Q: What does HSE12s give for rhombohedral Cd₂Zn₅Se₇ (R3m, No. 160) (fixed Cd₂Zn₅S₇ cell)?
A: The calculated electronic band gap is 2.34 eV.

Q: What does DFT (r2SCAN) give for monoclinic MgZn₃Hg₂S₅Se (Cm, No. 8)?
A: The wavenumber of the lowest-lying optical phonon at the Brillouin zone centre (negative if imaginary) is 16.52 cm⁻¹.

Task: estimate the vdW-DF2 result for rhombohedral In₃AlP₃Sb (R3m, No. 160).
Answer: enthalpy of formation -0.24 eV per atom

Task: estimate the hybrid DFT (HSE06) result for monoclinic Zn₅CdTe₅Se (Cm, No. 8).
Answer: enthalpy of formation -0.63 eV per atom

Q: What does r2SCAN+rVV10 give for trigonal SnCdTe₂ (P3m1, No. 156) (under biaxial strain of -1.5% in the (0001) plane)?
A: The lattice strain Δd/d0 of the (0001) planes is 1.419 %.

Task: estimate the EAM (force field) result for hcp Ag (P63/mmc).
Answer: volume 17.2 Å3/atom
When Ag (P63/mmc) is measured, the volume is 17.81 Å³/atom (diffraction).

Q: What does HSE06+D3 give for monoclinic C₃BrN (P2₁/m, No. 11)?
A: The length of lattice vector a is 5.205 Å, the length of lattice vector b is 6.443 Å, the c-axis length is 6.127 Å, the density is 2.106 g/cc, the nearest-neighbor distance averaged over all atoms is 1.300 Å and the angle between the a and c axes of the conventional cell is 94.34 degrees.

Q: What does PET-OMat-S (machine-learned potential) give for rhombohedral In₂CoNiSb₂ (R3m, No. 160) (under biaxial strain of +1% in the (101̄0) plane) (remark: without LO-TO splitting)?
A: The ω_max(Γ) is 182 cm⁻¹.

Q: What does DFT (PBEsol) give for PoGa2S4 (I4/m)?
A: The average electronic part of the relative permittivity is 7.919, the polarization-averaged long-wavelength refractive index is 2.814 and the birefringence (ne − no) is -0.370.

Task: estimate the mBEEF result for Ga2BiSb (P-4m2) (remark: doubtful: the cell isn't fully relaxed).
Answer: alloy formation enthalpy from the F4̄3m parent compounds GaSb and GaBi 4.202 meV/atom

Task: estimate the HLE17 result for cubic Rb₂NaAlH₆ (Fm3̄m, No. 225).
Answer: hole effective mass mh* harmonically averaged over directions 1.446 m₀

Q: What does r2SCAN+D3(BJ) give for NaLiCa2AsP (Pmm2) (1 + 1 superlattice)?
A: The maximum zone-centre vibrational frequency of the computational cell is 321.6 cm⁻¹.